With TPSSh, we obtain for In2GaAl2As5 in I-4m2 (on the lattice of In2GaAl2P5) a calculated minimum vertical band gap of 1.731 eV.
Calculations on InLaAgSr in P4mm (using the SrMgLaIn cell parameters) with SCAN+rVV10 (remark: doubtful) yield a Fermi-surface average of v_F of 3.414 10⁵ m/s.
Calculations on ordered Sr2.5Ca0.5GeO in I4/mmm with MACE-MPA-0 (machine-learned potential) (remark: doubtful: the cell and its end members may not have kept one structure) yield a ΔE_mix vs. Pm-3m Ca3GeO and Pm-3m Sr3GeO of 6.116 meV/atom.
Calculations on SbO2At in Cmcm (+1% (001) biaxial strain) with HSE06+D3(BJ) yield a strain energy per atom of 2.712 meV/atom and a mean in-plane normal stress in the tension-positive convention of 2.235 GPa.
With SCAN, we obtain for GeSi2 in I41/amd a calculated minimum vertical band gap of 0.677 eV.
Calculations on ordered CdS0.25Se0.25Te0.5 in R3m (at 3 GPa) with TASK yield a density of states within about 0.2 eV of the Fermi energy of 0.123 states/eV per atom.
With DFT-HSE06, we obtain for GaZn2Cu in P4/mmm a formation energy from the elements of 0.0 eV atom⁻¹.
With TPSSh, we obtain for AuAgSrBaO4 in P-1 a calculated electronic band gap of 1.6 eV.
Calculations on Fe2Ni in C2/m with DFT-PBEsol yield a volume per atom of 11 Å^3/atom.
With DFT (LDA), we obtain for PtIrScMg in P4mm a formation energy from the elements of -0.9 eV atom⁻¹.
With HISS, we obtain for InSr2O3F in P4/nmm a compression modulus of 107 GPa.
With r2SCAN+D3(BJ), we obtain for SbS2 in C2/m (+0.5% (001) biaxial strain) a strain energy per atom of 0.335 meV/atom and a mean in-plane normal stress in the tension-positive convention of 0.460 GPa.
Calculations on CuAgZn in I4mm with DFT-PBEsol yield a ρ_0 × λ (∥ c) of 9.103 10⁻¹⁶ Ω m².
Calculations on WTa2Zr in P4/mmm with DFT-PBEsol yield a density of 14.60 g cm⁻³, a mean NN distance of 2.817 angstrom, a lattice parameter a of 3.236 angstrom, a unit cell dimension c of 6.919 angstrom and a mean distance d_avg of the 13 nearest atoms from the Ta site of 3.001 angstrom.
With DFT-PBEsol, we obtain for Cd2SeO in P-4m2 a volume per atom of 21 Å^3/atom.
With DFT (LDA), we obtain for In2CF2 in P-3m1 a volume per atom of 13 Å^3/atom.
In experiments on PtTaSi (Pnma), the electron–phonon coupling constant is 0.57 (polycrystal, by McMillan's formula, inverted McMillan formula from Tc and the Debye temperature). With DFT-PBEsol, we obtain for PtTaSi in P63mc (remark: doubtful) a phonon-induced electrical resistivity parallel to the basal plane at 300 K of 97.92 μΩ·cm, a phonon-limited electrical resistivity ρ_c at 300 K of 109.8 μΩ·cm, an electron-phonon coupling constant λ of 1.210 and an electronic mean free path at T = 300 K of 1.463 nm.
With DFT-HSE06, we obtain for MgCaGe in P4/nmm an electron band mass of 0.40 mₑ.
Calculations on Ba2YAg5S6 in C2/m with PET-MAD-S 1.6 (machine-learned potential) yield a formation energy from the elements of -1.3 eV atom⁻¹.
Calculations on AgNaF2 in P63/mmc with DFT-PBEsol (remark: without LO-TO splitting) yield a highest-frequency Γ mode without LO–TO splitting of 385 cm-1.
With DFT-PBEsol, we obtain for Cr2SrC2 in I4/mmm a volume per atom of 14 Å^3/atom.
Calculations on WSSe in P-3m1 (-1.6% (0001) biaxial strain) with DFT (LDA) yield a volume per atom of 18 Å^3/atom.
With TPSSh, we obtain for ordered Li0.5Na0.5NbO3 in Pmm2 a calculated minimum vertical band gap of 2.937 eV.
Calculations on WPtSrO6 in P312 with DFT-r2SCAN yield a formation energy from the elements of -2.0 eV atom⁻¹.
Calculations on ordered Hf2Ni2Al0.5Ga0.5Sb in I-4 with DFT-r2SCAN yield a formation energy from the elements of -0.7 eV atom⁻¹.
With WC, we obtain for Ir2NbTi3 in Cmmm a density of states within about 0.2 eV of the Fermi energy of 0.549 states/eV per atom.
Calculations on RhZr2Mg in P4mm (at 6 GPa) with DFT-r2SCAN yield a density of states within about 0.2 eV of the Fermi energy of 0.438 states/eV per atom and a Fermi-surface average of v_F of 4.376 10⁵ m/s.
Calculations on MoNi3 in P63/mmc with EAM (force field) yield a softest optical mode frequency at q = 0 (negative if unstable) of -91.01 cm-1.
With CHGNet 0.3.0 (machine-learned potential), we obtain for Si3C in Imm2 (-4.5% (001) biaxial strain) a strain energy per atom of 29.30 meV/atom and a mean in-plane normal stress in the tension-positive convention of -7.680 GPa.
With PBEsol+SOC, we obtain for ordered CoPt4Zn0.5Cd0.5 in I4/mmm a magnetic moment of 0.4 Bohr magnetons per atom.
Calculations on Cu2HgCl3I in P1 with DFT-r2SCAN yield a harmonic average of the effective mass of holes over crystal directions of 1.312 mₑ and a highest Γ-point phonon frequency of the simulation cell of 237.6 cm-1.
Calculations on MnAl in Pm-3m (-1% biaxial strain in the (111) plane) with DFT-HSE06 yield a calculated electronic band gap of 0.0 eV.